Calculated properties

crystal	space group	case	experiment	functional	remark	result
Ba2PCl	R-3m	-	volume 35.15 Å³/atom (diffraction)	SevenNet-l3i5+D3(BJ) (machine-learned potential)	-	mean atomic volume 34.6 Å^3/atom
Ti<sub>2</sub>Te<sub>2</sub>P	-	2D form	-	r2SCAN+rVV10	-	density of states within about 0.4 eV of the Fermi energy 0.388 states/eV per atom
tetragonal SrTiO<sub>3</sub>	-	-	Debye temperature 515 K (single crystal, calorimetric, relaxation calorimetry); SrTiO3 (perovskite structure, Pm-3m): longitudinal speed of sound 8.03 km/s (polycrystal); SrTiO3 (perovskite, Pm-3m): transverse speed of sound 4.77 km/s (isotropic aggregate); SrTiO3 (perovskite, cubic, Pm-3m): Poisson's ratio 0.226 (298 K, Hill average of single-crystal constants, ultrasonic pulse)	DFT-PBE	-	elastic tensor component C<sub>44</sub> 69.22 GPa; Poisson's ratio (Voigt–Reuss–Hill average) 0.277; longitudinal wave velocity of the polycrystalline aggregate 7.541 km s⁻¹; aggregate shear-wave velocity V<sub>S</sub> 4.187 km s⁻¹; Debye temperature Θ<sub>D</sub> from the average sound velocity 603.5 K
CoTi	Pm-3m	(110) surface, 8.3 Å film	-	DFT-PBE	doubtful	net magnetic moment μ 0.12 μ_B/atom
InTe	C2/m	(010)-oriented surface, film 6.7 angstroms in thickness	-	HSEsol	doubtful: the step to a band edge, which was taken from another method's bands, may not hold here	CBM depth below vacuum 4.68 eV
SnBeS<sub>2</sub>	Cm	2D form, number of layers: 3	-	PET-OMAD-S+D3(BJ) (machine-learned potential)	-	cleavage energy E<sub>cl</sub> 0.71 J/m^2
TiNbC<sub>2</sub>	P2/m	-	-	AM05	-	density of states within about 0.4 eV of the Fermi energy 0.308 states/eV per atom
NiCu	P-6m2	(11-20)-oriented surface, film 6.2 angstroms in thickness	-	PET-OMat-S (machine-learned potential)	-	E<sub>surf</sub> 2.09 J/m^2
SnPtS<sub>2</sub>Se<sub>2</sub>	Pm	-	-	rev-vdW-DF2	-	directionally averaged hole effective mass (harmonic mean) 0.342 m₀
SnZnSe<sub>2</sub>	R3m	-	-	PBE+D3(BJ)	-	formation enthalpy -0.40 eV atom⁻¹
ordered WSe<sub>1.5</sub>S<sub>0.5</sub>	Cm	-	-	GLLB-SC	doubtful	conduction-band effective mass 0.47 m₀
InAuSb<sub>2</sub>	R3m	-	-	DFT (LDA)	-	density of states within about 0.4 eV of the Fermi energy 0.648 states/eV per atom
Mg3ZnF8	Pmmm	Al substituting for Mg (site 3 of 3), 1 in 9	-	DFT-PBEsol	doubtful	net μ<sub>spin</sub> per cell 0.163 μB; maximum atom-resolved spin moment 0.019 μB
ordered GaTe<sub>0.5</sub>Se<sub>0.5</sub>	P3m1	2D form, number of layers: 3	-	PBE+D3(BJ)	doubtful	CBM depth below vacuum 4.80 eV
GeSn7	P-43m	In substituting for Ge, 1 in 4	-	DFT-PBE	-	lattice constant a 6.565 Å; average distance from the impurity site to the 4 nearest atoms 2.854 Å; atomic volume change ΔΩ/Ω<sub>0</sub> 0.826 %
SnGe<sub>2</sub>CSi<sub>8</sub>	P1	-	-	PET-OMAD-S (machine-learned potential)	-	mean atomic volume 19.3 Å^3/atom
MoPb<sub>2</sub>	P3<sub>1</sub>12	point defect Sn<sub>Pb</sub>, 1 of 18 replaced	-	DFT-PBEsol	-	calculated E<sub>gap</sub> (HOMO-LUMO) 0.000 eV
cubic Laves phase LaNi<sub>2</sub>	-	-	-	DFT (r2SCAN)	-	density of states within about 0.4 eV of the Fermi energy 0.637 states/eV per atom
BaZnAsF	P4/nmm	(100) surface, 8.4 Å film	-	DFT-PBEsol	-	CBM depth below vacuum 2.67 eV
MgLa2TiO6	P21/c	-	-	DFT-PBEsol	-	calculated bandgap 3.24 eV
luzonite-type In<sub>0.75</sub>Ga<sub>0.25</sub>As	P-43m	-	-	PET-MAD-S 1.6+D3(BJ) (machine-learned potential)	-	mean atomic volume 26.5 Å^3/atom
TaW<sub>7</sub>N<sub>8</sub>	Pm	point defect Ti<sub>W</sub> (site 1 of 7), 1 of 14 replaced	-	DFT-PBEsol	-	substitution energy E<sub>sub</sub> -4.11 eV
CdI2-type SnSe<sub>2</sub>	-	2D form, number of layers: 2	SnSe2 (P-3m1): electron affinity 5.18 eV (n-type)	HSEsol	-	CBM depth below vacuum 5.28 eV
Sc<sub>2</sub>S<sub>2</sub>Se	I-4m2	(100)-oriented surface, film 5.7 angstroms in thickness	-	DFT (r2SCAN)	-	CBM depth below vacuum 5.05 eV